According to PBE+D3(BJ), Ga4Se3Te (P2/m, #10) has a volume of 25.9 Å³ per atom. According to PBE, AsGa5N2PSb (Cm, #8) has a volume of 18.6 Å³ per atom. At the PET-MAD-S 1.6 (machine-learned potential) level, AgCl2Cs2F4In (I4/mmm, #139) shows a volume of 23.3 Å³ per atom. At the PET-OMat-S (machine-learned potential) level, Co4Sb4TiZr3 (P-43m, #215) shows a volume of 18.5 Å³ per atom. At the PBEsol level, CuInY2 (P4/mmm, #123) shows a volume of 23.3 Å³ per atom. At the MACE-MPA-0 (machine-learned potential) level, cadmium hafnate (CdHfO3) (R3c, #161) shows a volume of 13.0 Å³ per atom. According to MACE-MPA-0 (machine-learned potential), CsLuS2 (R-3m) has a volume of 28.2 Å³ per atom. According to r2SCAN, AlIn2N6Sc3 (C2/m, #12) has a volume of 11.4 Å³ per atom. According to PBE, AlGaIn6STe7 (Cm, #8) (remark: doubtful) has a volume of 31.5 Å³ per atom. According to PBEsol, ε-Au3In has a volume of 17.9 Å³ per atom. Experiment gives it a volume of 17.98 Å³/atom (diffraction). According to MACE-MPA-0 (machine-learned potential), AlCoCuW (P4mm, #99) (remark: doubtful: it relaxed to a cell whose proportions differ from the given one's by over 8%) has a volume of 13.0 Å³ per atom. At the PBEsol+D3(BJ) level, Ca2SeTe (P4/mmm, #123) shows a volume of 27.3 Å³ per atom. At the PBE level, tungsten mononitride (WN) (P63mc, #186) shows a volume of 11.9 Å³ per atom. Experimentally, WN (P-6m2) has a volume of 10.23 Å³/atom (diffraction). At the PET-OMat-S+D3(BJ) (machine-learned potential) level, In4S2SeTe (P3m1, #156) shows a volume of 29.0 Å³ per atom. According to PBE, CoFe14N4Ni (I4/mmm, #139) has a volume of 10.8 Å³ per atom. At the PBE+D3(BJ) level, GeO4Si (P21, #4) shows a volume of 14.2 Å³ per atom. According to PBE, Fe2Mn (Fmmm, #69) has a volume of 11.2 Å³ per atom. According to SevenNet-0 (machine-learned potential), LaO6RbSn2 (P4/mmm, #123) has a volume of 14.0 Å³ per atom. At the PET-MAD-S 1.6 (machine-learned potential) level, wurtzite mercury selenide shows a volume of 29.8 Å³ per atom. Experiment gives HgSe (F-43m) a volume of 28.07 Å³/atom (diffraction). According to r2SCAN, HfO4Zr (Pmmn, #59) has a volume of 11.1 Å³ per atom. According to r2SCAN, rock-salt RbBr (Fm-3m) has a volume of 41.5 Å³ per atom. Measurements on it find a volume of 40.65 Å³/atom (diffraction). According to rVV10, Bi2GeTe4 (R-3m, #166) has a volume of 33.9 Å³ per atom. When Bi2GeTe4 (R-3m) is measured, the volume is 29.61 Å³/atom (diffraction). According to PBEsol, TiGeSi (F222) has a volume of 14.7 Å³ per atom. At the PBE level, β-yttrium disilicate (C2/m, #12) shows a volume of 13.3 Å³ per atom. Experimentally, it has a volume of 12.91 Å³/atom (100 K, diffraction).